Simulation summary

formula & symmetry & system & experiment & functional & remark & electron affinity χ [eV] \\
\hline
aluminum(III) oxide & R3m & (11$\bar{2}$0) facet, 6.0 Å thick film & Al2O3 (phase not stated): electron affinity 1.35 eV & PBEsol & - & 2.68 \\
InAlSb2 & R3m & (11-20) surface, 4.5 Å film & - & LDA & - & 4.00 \\
rocksalt yttrium(III) nitride & Fm$\bar{3}$m & (001) facet, 17.2 Å thick film & - & SCAN & - & 2.79 \\
chalcopyrite AgGaS2 & I-42d & (110) surface, 4.1 Å film & - & PBEsol & - & 3.94 \\
diamond cubic elemental tin & - & (311) facet, hydrogen-terminated film, 12.0 Å thick & - & r2SCAN+SOC & - & 4.32 \\
CuPt-ordered Ga$_{0.5}$Al$_{0.5}$As & - & (11$\bar{2}$0) facet, 4.0 Å thick film & - & r2SCAN+rVV10 & - & 3.65 \\
Ga$_{3}$P$_{2}$Sb & P3m1 & (11$\bar{2}$0) facet, 8.0 Å thick film & - & vdW-DF-C09 & - & 3.99 \\
GaAlN2 & R3m & (11-20) surface, 9.4 Å film & - & PBEsol & - & 3.70 \\
pyrite-type magnesium ditelluride & - & (111) facet, 12.3 Å thick film & - & PBE & - & 4.85 \\
WMoO6 & Pm & sheet, 2 layers & - & r2SCAN+rVV10 & doubtful & 8.14 \\
Al$_{3}$As$_{2}$Sb & I$\bar{4}$m2 & (100) facet, 8.3 Å thick film & - & rSCAN & - & 4.21 \\
B$_{2}$NP & P3m1 & (11$\bar{2}$0) facet, 7.2 Å thick film & - & PBE & - & 3.91 \\
Mg3ZnO4 & - & (100) film, about 8 Å thick, with Sn for the outermost Mg & - & PBE & - & 3.05 \\
cuprite (red copper oxide) & - & (111) facet, 12.2 Å thick film & Cu2O (Pn-3m): electron affinity 3.1 eV (approximate value) & PBE+D3 & - & 4.24 \\
sodium yttrium sulfide & R$\bar{3}$m & (11$\bar{2}$0) facet, 6.0 Å thick film & - & HSE06@PBE & - & 2.30 \\
PbSiGe$_{2}$ & R3m & (11$\bar{2}$0) facet, 4.2 Å thick film & - & RPBE & - & 4.20 \\
In2PSb & P3m1 & (11-20) surface, 4.4 Å film & - & PW91 & - & 3.51 \\
Al$_{2}$GaAs$_{3}$ & - & (100) film, ~8 Å slab cut parallel to {110} of the cubic parent structure, with Sb occupying the outermost As sites & - & PBEsol & - & 3.96 \\
zirconium(IV) oxide & P4$_{2}$/nmc & (100) facet, 7.2 Å thick film & ZrO2 (phase not stated): electron affinity 2.07 eV & PW91 & - & 2.40 \\
rocksalt sodium bromide & - & (110) facet, 8.4 Å thick film & NaBr (Fm-3m): electron affinity 0.4 eV (experimental parameter quoted from the review by Poole et al.) & LDA & - & 2.57 \\
ordered Cd$_{0.5}$Zn$_{0.5}$O & Pmc2$_{1}$ & (010) facet, 6.1 Å thick film & - & PBE & - & 4.89 \\
SnGe$_{5}$ & P3m1 & (11$\bar{2}$0) facet, hydrogen-terminated film, 6.3 Å thick & - & PBE & - & 3.70 \\
indium(II) selenide & - & sheet & - & r2SCAN+D4 & - & 4.21 \\
Te5Se & P2 & (100) surface, 17.4 Å film & - & PBE+D3 & - & 4.52 \\